- AgVF5 (C2/c): HSE06 hybrid DFT calculated band gap 2.36 eV
- BaRu2AsP (I4mm): HSE06 hybrid DFT calculated band gap 0.00 eV
- PdFeBa₂O₆ (Fm3̄m): r2SCAN+U calculated band gap 0.00 eV
- LiIn2AsSe2 (I-4m2): r2SCAN+rVV10 calculated band gap 1.05 eV
- NpCdCl₆ (C2/m): HSE06 hybrid DFT calculated band gap 3.44 eV
- OsCuPbO₅ (C2/c): HSE06 hybrid DFT calculated band gap 0.00 eV
- AgYF₄ (I4₁/amd): HSE06 hybrid DFT calculated band gap 4.67 eV
- Al₂Cs₃F₉ (P6₃/mmc): r2SCAN meta-GGA calculated band gap 8.02 eV
- Pb₂KRbCl₆ (Amm2): HSE06 hybrid DFT calculated band gap 3.29 eV
- FeTi₂O₅ (iron dititanate) (Cmcm): HSE06 hybrid DFT calculated band gap 1.97 eV
- NbPuO₆ (R3̄): HSE06 hybrid DFT calculated band gap 2.29 eV
- HgYTlS₃ (Cmcm): r2SCAN+rVV10 calculated band gap 1.78 eV
- Mn₂TlS₄ (P2/m): HSE06 hybrid DFT calculated band gap 0.00 eV
- MgTl₃Rb₃Br₈ (R3̄m): HSE06 hybrid DFT calculated band gap 4.27 eV
- ZnCdEu₂Ge₂ (P3m1): r2SCAN meta-GGA calculated band gap 0.00 eV
- BaPt2Au (R-3m): r2SCAN meta-GGA calculated band gap 0.00 eV
- Pd₆LaAs₄ (P6̄m2): r2SCAN meta-GGA calculated band gap 0.00 eV
- Cu2(SO4)3 (C2/c): r2SCAN meta-GGA calculated band gap 0.67 eV
- Zr3Ni2Si3 (Cmcm): HSE06 hybrid DFT calculated band gap 0.00 eV
- MnAl2Te4 (Fd-3m): HSE06 hybrid DFT calculated band gap 0.88 eV
- TlSbTe2 (R-3m): HSE06 hybrid DFT calculated band gap 0.32 eV
- ZnTe (zinc telluride) (P6₄22): GW (G₀W₀@r2SCAN) calculated band gap 1.56 eV [experiment: ZnTe (F-43m): band gap 2.39 eV (2 K)]
- Zr₂BiSe₆ (C2/m): r2SCAN+rVV10 calculated band gap 0.00 eV
- ZnDyCsSe₃ (Cmcm): HSE06 hybrid DFT (remark: 4f levels left out) calculated band gap 3.01 eV
- PdNi₄ (Immm): HSE06 hybrid DFT calculated band gap 0.00 eV
- Sr2VMoO6 (Pmmm): r2SCAN+U calculated band gap 0.07 eV
- MoCuTeO₆ (P4̄2₁m): r2SCAN+U+rVV10 calculated band gap 1.46 eV
- C₁₀H₁₁NTe (P1̄): HSE06 hybrid DFT calculated band gap 3.77 eV
- WCrLaCaO₆ (Pc): HSE06 hybrid DFT calculated band gap 1.32 eV
- NiPd4Zn (P4/mmm): r2SCAN meta-GGA calculated band gap 0.00 eV
- AuK₂CsO₂ (Pnma): HSE06 hybrid DFT calculated band gap 3.43 eV
- AgCuLa₂Si₂ (P6̄m2): HSE06 hybrid DFT calculated band gap 0.00 eV